Calculated properties

LaNO2Sc2 (P-3m1, trigonal) was studied in OFR2 (remark: doubtful: it includes the strain energy of another functional's geometry), where its formation energy equals -2.8 eV/atom.

Y5Ge4 (C2/m) was studied in DFT (PBEsol), where its DOS within ~0.4 eV of E_F equals 0.602 states/eV per atom.

Sn-site Pb in Cd3SnSe4 (cadmium tin selenide) (I-42m, tetragonal) (1 of 4 replaced) was studied in DD-r2SCANH, where its calculated largest eigenvalue gap in the neighborhood of the Fermi level equals 1.787 eV and its calculated energy gap between occupied and unoccupied states equals 1.787 eV.

W2RuPt intermetallic (I4/mmm, tetragonal) was studied in PET-OMat-S (machine-learned potential), where its C44 equals 194.0 GPa, its VRH Poisson's ratio equals 0.277, its v_L (polycrystal) equals 5.291 km s⁻¹, its transverse sound velocity v_t of the polycrystalline aggregate equals 2.938 km s⁻¹ and its θ_D from the mean sound velocity equals 393.1 K.

Measurements on CaZnSn (P63mc) find a volume of 23.86 Å³/atom (diffraction). CaZnSn intermetallic (Pnma, orthorhombic) was studied in r2SCAN meta-GGA, where its average volume per atom equals 24 Å^3/atom.

Within MN12-SX, ordered Mg0.5Zn0.5Se (Pm, monoclinic) is found to have a calculated bandgap energy of 2.9 eV.

Ti-site Bi in 211 MAX phase AlCTi2 (1 of 16 replaced) was studied in DFT (PBEsol), where its substitution energy equals 5.1 eV.

A (100) film of MgRuGa (about 10 Å thick (on the ordered crystal's own axes)) was studied in HISS, where its DOS within ~0.2 eV of E_F equals 0.301 states/eV per atom.